First-principles data

We ran DFT-r2SCAN on B5N3PAs in Imm2 and found that its cell volume per atom is 8.3 Å^3/atom.
When vacancy-ordered double perovskite Cs$_{2}$TeCl$_{6}$ is calculated with mBEEF, the cell volume per atom is 34.3 Å^3/atom. Experimentally, it has a volume of 31.65 Å³/atom (diffraction).
We ran DFT-r2SCAN on FrKF2 in R-3m (-3.6% biaxial strain in the (0001) plane) and found that its strain perpendicular to the (0001) plane is 3.612 %.
We ran DFT-r2SCAN on AgSbSe in No. 31 and found that its electronic density of states near the Fermi level (within about 0.2 eV) is 0.333 states/eV per atom, its unscreened plasma energy averaged over polarisation directions is 3.744 eV and its (ρλ)_avg over directions is 23.89 10⁻¹⁶ Ω m².
We ran DFT-PBEsol on rubidium thallium iodide (Rb$_{2}$TlI$_{3}$) in No. 71 and found that its ΔH$_{f}$ is -1.34 eV per atom.
When stannite Cu$_{2}$HgGeS$_{4}$ in No. 121 (sheared by +3.38% between the [001] and [110] axes) is calculated with HSE12s+SOC, the theoretical bandgap is 1.42 eV. Experimentally, unstrained Cu2HgGeS4 (high-temperature orthorhombic, Pmn21) has a band gap of 1.6 eV.
We ran MACE-MPA-0 (machine-learned potential) on HfZrPd4 in F-43m and found that its Hill-averaged shear modulus G$_{H}$ is 59.34 GPa, its Hill Young's modulus E$_{H}$ is 158.6 GPa, its elastic constant C$_{11}$ is 214.2 GPa, its elastic constant C$_{12}$ is 134.7 GPa, its elastic constant C$_{44}$ is 77.66 GPa and its polycrystalline Poisson's ratio ν (Hill average) is 0.336.
When YScIn2N4 in Pmm2 (-2% uniaxial strain along [001]) is calculated with PET-OMat-S+D3(BJ) (machine-learned potential), the strain energy per atom is 4.647 meV atom⁻¹ and the stress along the uniaxial loading direction (positive for tension) is -5.841 GPa.
When rubidium lithium zinc sulfide (RbLiZnS$_{2}$) in No. 15 (ε$_{biax}$ = +3% in the (100) plane) is calculated with DFT-r2SCAN, the frequency of the lowest Γ-point optical mode (negative values denote imaginary frequencies) is 39.44 cm-1, the relative permittivity ε$_{r}$ (electronic contribution, averaged over directions) is 3.998 and the directionally averaged long-wavelength refractive index is 2.000.
When Ba$_{2}$MgInZn$_{2}$Ga$_{4}$ in No. 21 (ε$_{biax}$ = -0.5% in the (001) plane) is calculated with r2SCAN+rVV10+SOC, the cell volume per atom is 23.1 Å^3/atom.
We ran PET-OMat-S (machine-learned potential) on the Ni-Sn compound Ni$_{5}$Sn in No. 12 and found that its ΔH$_{f}$ is -0.08 eV per atom.
We ran PET-MAD-S 1.6 (machine-learned potential) on the Ag-Pt-Cu-Al compound Ag$_{3}$PtCu$_{2}$Al$_{2}$ in No. 69 and found that its cell volume per atom is 14.7 Å^3/atom.